Simulation summary

cubic Ge2 In2 S7 in Fd-3m | MACE-MPA-0 (machine-learned potential) (remark: without LO-TO splitting) | maximum zone-center phonon frequency (no LO-TO splitting) 288 cm⁻¹
tetragonal At2 Cs2 K2 O1 in I4/mmm | SG4 (remark: without LO-TO splitting) | maximum zone-center phonon frequency (no LO-TO splitting) 261 cm⁻¹
trigonal Ga4 N1 P3 in P3m1 | GGA-PBEsol (remark: without LO-TO splitting) | maximum zone-center phonon frequency (no LO-TO splitting) 578 cm⁻¹
tetragonal Hf2 Li1 Ti1 in P4/mmm | HISS (remark: without LO-TO splitting) | maximum zone-center phonon frequency (no LO-TO splitting) 385 cm⁻¹
tetragonal Ir2 Rh1 V1 in P4/mmm, (110) biaxial strain, ε∥ = +2%, ε⊥ = 0 | HSE (remark: without LO-TO splitting) | maximum zone-center phonon frequency (no LO-TO splitting) 217 cm⁻¹
tetragonal Au1 La2 Sb1 in P4/mmm | GGA-PBEsol (remark: without LO-TO splitting) | maximum zone-center phonon frequency (no LO-TO splitting) 146 cm⁻¹
Ba3B2Hf3O12 in P-62m | SevenNet-0 (machine-learned potential) (remark: without LO-TO splitting) | maximum zone-center phonon frequency (no LO-TO splitting) 1310 cm⁻¹
rhombohedral Cu4 Sb2 Sr1 in R-3m | GGA-PBEsol (remark: without LO-TO splitting) | maximum zone-center phonon frequency (no LO-TO splitting) 196 cm⁻¹
tetragonal Cs1 P1 Sr1 in P4/nmm | PET-OMat-S+D3(BJ) (machine-learned potential) (remark: without LO-TO splitting) | maximum zone-center phonon frequency (no LO-TO splitting) 199 cm⁻¹
tetragonal Ag1 Li1 Ti4 in P4/mmm | GGA-PBEsol (remark: without LO-TO splitting) | maximum zone-center phonon frequency (no LO-TO splitting) 323 cm⁻¹
tetragonal Al1 Hf1 In2 in I-4m2 | r²SCAN (remark: without LO-TO splitting) | maximum zone-center phonon frequency (no LO-TO splitting) 221 cm⁻¹
hexagonal Ca1 P1 Rh1 in P-6m2 | GGA-PBEsol (remark: without LO-TO splitting) | maximum zone-center phonon frequency (no LO-TO splitting) 382 cm⁻¹
trigonal Al1 Ga2 Ni2 in P-3m1, (0001) biaxial strain, ε∥ = +1%, ε⊥ = 0 | GGA-PBEsol (remark: without LO-TO splitting) | maximum zone-center phonon frequency (no LO-TO splitting) 345 cm⁻¹
tetragonal As1 Ca4 O1 Sb1 in I4mm, +1.6% (100) biaxial strain | GGA-PBEsol (remark: without LO-TO splitting) | maximum zone-center phonon frequency (no LO-TO splitting) 392 cm⁻¹
rhombohedral Br4 Ra1 Sr1 in R-3m | r²SCAN (remark: without LO-TO splitting) | maximum zone-center phonon frequency (no LO-TO splitting) 116 cm⁻¹
cubic Ge1 Ir1 V6 in Pm-3 | PET-OMat-S (machine-learned potential) (remark: without LO-TO splitting) | maximum zone-center phonon frequency (no LO-TO splitting) 310 cm⁻¹
TaAuCuZn in F-43m | PET-OMat-S (machine-learned potential) (remark: without LO-TO splitting) | maximum zone-center phonon frequency (no LO-TO splitting) 153 cm⁻¹
3R graphite (carbon), +2% [11-20] uniaxial strain, lateral dimensions fixed | r²SCAN+rVV10 (remark: without LO-TO splitting) | maximum zone-center phonon frequency (no LO-TO splitting) 1549 cm⁻¹ [expt.: unstrained C (diamond, Fd-3m): highest zone-centre phonon 1333 cm⁻¹ (single crystal, confocal micro-Raman)]
trigonal P4 V1 Zr3 in P3m1 | GGA-PBEsol (remark: without LO-TO splitting) | maximum zone-center phonon frequency (no LO-TO splitting) 406 cm⁻¹
Ba3LaO4 in C2/m, -1.5% biaxial strain in the (001) plane | SevenNet-0 (machine-learned potential) (remark: without LO-TO splitting) | maximum zone-center phonon frequency (no LO-TO splitting) 317 cm⁻¹
trigonal Ca1 La1 Pd2 Sb2 in P-3m1, with the lattice vectors of BaLaPd2Sb2 | PET-OMat-S (machine-learned potential) (remark: without LO-TO splitting) | maximum zone-center phonon frequency (no LO-TO splitting) 172 cm⁻¹
trigonal Al1 B2 P3 in P3m1, with the lattice vectors of AlB2As3 | HSE (remark: without LO-TO splitting) | maximum zone-center phonon frequency (no LO-TO splitting) 695 cm⁻¹
tetragonal Al1 B1 Se4 Zn1 in I-4 | GGA-PBEsol (remark: without LO-TO splitting) | maximum zone-center phonon frequency (no LO-TO splitting) 584 cm⁻¹
CdZn3Te4 in P-4m2, +1.6% biaxial strain in the (001) plane | GGA-PBEsol (remark: without LO-TO splitting) | maximum zone-center phonon frequency (no LO-TO splitting) 186 cm⁻¹